| Crystal | Space group | Case | Theory | Remark | Result | expt. |
|---|---|---|---|---|---|---|
| Y3NiAl3Ge2 | P-62m | - | PBEsol | - | volume 19 Å³ per atom | volume 19.31 Å³/atom (diffraction) |
| La4Li4SiGe3 | C2 | on the lattice of La4Zn4SiGe3 | PBEsol | - | density of states within about 0.4 eV of the Fermi level 0.868 states/eV per atom | - |
| LuScGe2O7 | C2 | - | PBEsol | - | mean electron effective mass 0.44 electron masses | - |
| hexagonal La2O3 | P-3m1 | uniaxial [11-20] strain of -1% | PBEsol | - | energy relative to the unstrained cell 0.495 meV/atom; uniaxial stress, positive in tension -0.956 GPa | - |
| ScGeBiTe4 | - | two-dimensional (2D) nanosheet, under an in-plane biaxial strain of +1.5% | vdW-DF2 | - | calculated smallest direct gap 0.801 eV | - |
| FePd2Se2 | Ibam | - | PBEsol | - | net magnetic moment 0.0 μB per atom | - |
| FeRu5Si4 | P4/mmm | - | PBEsol | not the ground state | volume 12 Å³ per atom | - |
| Au4Cu3Hg | I4/mmm | - | PBEsol | without LO-TO splitting | highest zone-center phonon frequency 198 cm⁻¹ | - |
| In2Al4P5Sb | P3m1 | - | vdW-DF-cx | - | calculated band gap 0.3 eV | - |
| ZrTiSnSe6 | P3m1 | - | rev-vdW-DF2 | - | formation energy -0.9 eV per atom | - |
| Sc3SnP2 | P6_3/mmc | - | LDA | - | volume 20 Å³ per atom | - |
| NaSrPbNbO6 | F-43m | - | BEEF-vdW | - | mean electron effective mass 0.28 electron masses | - |
| Ti3RuCoCu | I4/mmm | -0.75% biaxial strain in the (001) plane | r2SCAN | - | volume 14 Å³ per atom | - |
| gamma-MoC | P-6m2 | under biaxial strain of +1.5% in the (0001) plane, other dimensions fixed | r2SCAN | - | density of states within about 0.2 eV of the Fermi level 0.206 states/eV per atom; mean Fermi velocity 5.671 10⁵ m/s; energy relative to the unstrained cell 11.99 meV/atom; mean in-plane stress, positive in tension 11.93 GPa | - |
| CsIBr6 | P-1 | started as P1 | HSE06 | doubtful: it relaxed to a cell whose proportions differ from the given one's by over 8% | volume 44 Å³ per atom | - |
| MoCoPt2 | P4/mmm | - | PBEsol | - | density 16.33 g/cm³; mean distance to the nearest neighbour 2.676 Å; lattice constant a 3.784 Å; lattice constant c 3.871 Å; mean distance from the Pt site to its 12 nearest neighbours 2.696 Å | - |
| CSe2 | P4_2/mnm | - | rVV10 | doubtful | hole mass (harmonic mean over directions) 0.950 m_e | - |
| ZnO2 | Pa-3 | - | PBEsol | - | median energy of the optical transitions 9.180 eV | - |
| Fe5Pd | P-3m1 | - | r2SCAN | - | volume 13 Å³ per atom | - |
| InAlPSb | P-4m2 | - | r2SCAN | without LO-TO splitting | highest zone-center phonon frequency 382 cm⁻¹ | - |
| NbCu8 | I4/mmm | - | vdW-DF2 | - | density of states within about 0.2 eV of the Fermi level 0.702 states/eV per atom | - |
| Rh2Zn3Pt3 | C222 | - | PET-OMAD-S (machine-learned potential) | - | lowest optical phonon at the zone centre (negative if imaginary) 69.67 cm⁻¹ | - |
| C5H8NO3PS | P2_1/c | - | r²SCAN+D3(BJ) | - | volume 10 Å³ per atom | volume 10.47 Å³/atom (180 K, diffraction) |
| Ta3WB4 | Cm | ordered variant in Cm | r2SCAN | - | lattice constant a 6.513 Å; lattice constant b 6.280 Å; lattice constant c 4.605 Å; density 14.52 g/cm³; mean distance to the nearest neighbour 2.129 Å | - |
| MgGeSe3 | Pnma | - | HSE06 | - | calculated smallest direct gap 0.343 eV | - |
| WPd6Ga | P4/mmm | - | MACE-MPA-0 (machine-learned potential) | - | bulk modulus 181 GPa | - |
| Sr3MgFe2O9 | P-3m1 | (0001) in-plane biaxial strain of -1.5% | MACE-MPA-0 (machine-learned potential) | - | energy relative to the unstrained cell 4.161 meV/atom; mean in-plane stress, positive in tension -3.720 GPa | - |
| CsK5P2 | P3m1 | - | PBEsol+D3(BJ) | doubtful: the gap is so narrow that the bands may be inverted | mean electron effective mass 0.17 electron masses | - |
| In3BP3As | Amm2 | - | BEEF-vdW | - | lowest optical phonon at the zone centre (negative if imaginary) -148.2 cm⁻¹ | - |
| C23H11F5O2S2 | P-1 | - | rVV10 | - | lowest optical phonon at the zone centre (negative if imaginary) 33.18 cm⁻¹ | - |
| MgV2S4 | Fd-3m | parallel (FM) spin order | SCAN+rVV10 | - | net magnetic moment 0.6 μB per atom | - |
| Al4As3Sb | R3m | uniaxial [0001] strain of -2% | LDA | - | calculated smallest direct gap 0.754 eV | - |